When 2H-tungsten diselenide (P63/mmc, No. 194) is calculated with rev-vdW-DF2, the elastic stiffness c33 is 50.04 GPa, the elastic stiffness c44 is 17.17 GPa and the Poisson's ratio from the Hill-averaged bulk and shear moduli is 0.201. In experiments on WSe2 (2H, P63/mmc), the C33 is 52.1 GPa (few layers, 300 K, Raman spectroscopy with linear chain analysis) and the C44 is 18.6 GPa (few layers, 300 K, Raman spectroscopy with linear chain analysis).
We ran DFT (PBEsol) on TiNiSi4 (titanium nickel silicide) (R-3m, No. 166) and found that its elastic stiffness c33 is 300.7 GPa and its elastic stiffness c44 is 107.4 GPa.
We ran DFT (PBEsol) on WMoRu6 (P-6m2) and found that its elastic stiffness c33 is 640.4 GPa and its elastic stiffness c44 is 187.4 GPa.
We ran PBE+D3(BJ) on HfPtSSe3 (P3m1, No. 156) and found that its elastic stiffness c33 is 37.50 GPa, its elastic stiffness c44 is 17.40 GPa and its Poisson's ratio from the Hill-averaged bulk and shear moduli is 0.221.
We ran DFT (PBE) on sodium selenide (P63/mmc, No. 194) (in the Na2S lattice) and found that its elastic stiffness c33 is 41.61 GPa and its elastic stiffness c44 is 19.34 GPa.
When wurtzite cadmium telluride is calculated with DFT (PBE), the elastic stiffness c33 is 63.28 GPa, the elastic stiffness c44 is 11.34 GPa, the Poisson's ratio from the Hill-averaged bulk and shear moduli is 0.332, the longitudinal wave velocity of the polycrystalline aggregate is 3.102 km s⁻¹, the transverse elastic wave velocity in the polycrystal is 1.555 km s⁻¹ and the Debye temperature from elastic constants is 157.3 K. In experiments on CdTe (sphalerite, F-43m), the Debye temperature is 163 K (0 K). In experiments on CdTe (zincblende, F-43m), the Poisson's ratio is 0.41, the longitudinal speed of sound is 3.4 km/s (300 K) and the transverse speed of sound is 1.7 km/s (300 K).
When Cu2InScO4 (copper indium scandium oxide) (P-3m1, No. 164) is calculated with DFT (PBEsol), the elastic stiffness c33 is 366.1 GPa and the elastic stiffness c44 is 18.52 GPa.
When BaTiO3 (P4mm) (on the lattice of PbTiO3) is calculated with DFT (PBE), the elastic stiffness c33 is 41.06 GPa, the elastic stiffness c44 is 58.94 GPa, the Poisson's ratio from the Hill-averaged bulk and shear moduli is 0.292, the longitudinal wave velocity of the polycrystalline aggregate is 4.508 km s⁻¹, the transverse elastic wave velocity in the polycrystal is 2.443 km s⁻¹ and the Debye temperature from elastic constants is 336.4 K. Measurements on unstrained BaTiO3 (P4mm) find a Poisson's ratio of 0.3 (ceramic, poled, 5.55 g/cm3), a longitudinal speed of sound of 5.5 km/s (sample density 5.6 g/cm3) and a transverse speed of sound of 3.03 km/s (density 5.5 g/cm3). Measurements on unstrained BaTiO3 (tetragonal, P4mm) find a C33 of 165 GPa (single crystal, constant electric field (E = 0)) and a C44 of 54.35 GPa (single crystal, 298 K).
We ran DFT (PBEsol) on MoN (P63mc) and found that its elastic stiffness c33 is 629.4 GPa, its elastic stiffness c44 is 37.95 GPa, its Poisson's ratio from the Hill-averaged bulk and shear moduli is 0.403, its longitudinal wave velocity of the polycrystalline aggregate is 6.727 km s⁻¹, its transverse elastic wave velocity in the polycrystal is 2.717 km s⁻¹ and its Debye temperature from elastic constants is 405.2 K.
When ordered W0.5Mo0.5S2 (P-6m2, No. 187) is calculated with optB88-vdW, the elastic stiffness c33 is 58.98 GPa, the elastic stiffness c44 is 15.13 GPa and the Poisson's ratio from the Hill-averaged bulk and shear moduli is 0.234.
We ran DFT (PBEsol) on WC-type niobium mononitride and found that its elastic stiffness c33 is 811.3 GPa and its elastic stiffness c44 is 234.6 GPa.
We ran DFT (r2SCAN) on In2AlAs3 (indium aluminum arsenide) (P3m1, No. 156) and found that its elastic stiffness c33 is 123.9 GPa, its elastic stiffness c44 is 29.04 GPa, its Poisson's ratio from the Hill-averaged bulk and shear moduli is 0.276, its calculated Vickers hardness (empirical relation) is 5.008 GPa, its longitudinal wave velocity of the polycrystalline aggregate is 4.621 km s⁻¹ and its transverse elastic wave velocity in the polycrystal is 2.570 km s⁻¹.
We ran DFT (PBEsol) on SrPbHf2O6 (P4/mmm) and found that its elastic stiffness c33 is 355.2 GPa, its elastic stiffness c44 is 74.70 GPa, its Poisson's ratio from the Hill-averaged bulk and shear moduli is 0.268, its longitudinal wave velocity of the polycrystalline aggregate is 5.801 km s⁻¹, its transverse elastic wave velocity in the polycrystal is 3.268 km s⁻¹ and its Debye temperature from elastic constants is 450.1 K.
When ZnCdGaSc3O8 (R3m) is calculated with DFT (PBEsol), the elastic stiffness c33 is 251.2 GPa, the elastic stiffness c44 is 51.06 GPa, the Poisson's ratio from the Hill-averaged bulk and shear moduli is 0.330, the longitudinal wave velocity of the polycrystalline aggregate is 6.891 km s⁻¹, the transverse elastic wave velocity in the polycrystal is 3.473 km s⁻¹ and the Debye temperature from elastic constants is 507.1 K.
When Bi2Te3 (R-3m) (at 4.5 GPa) is calculated with DFT (LDA), the elastic stiffness c33 is 96.08 GPa and the elastic stiffness c44 is 62.67 GPa. In experiments on Bi2Te3 (R-3m) at ambient pressure, the C33 is 47.68 GPa (single crystal, 300 K) and the C44 is 27.38 GPa (single crystal, 300 K).
We ran DFT (LDA) on HfSSe (P3m1, No. 156) and found that its elastic stiffness c33 is 45.44 GPa and its elastic stiffness c44 is 13.26 GPa.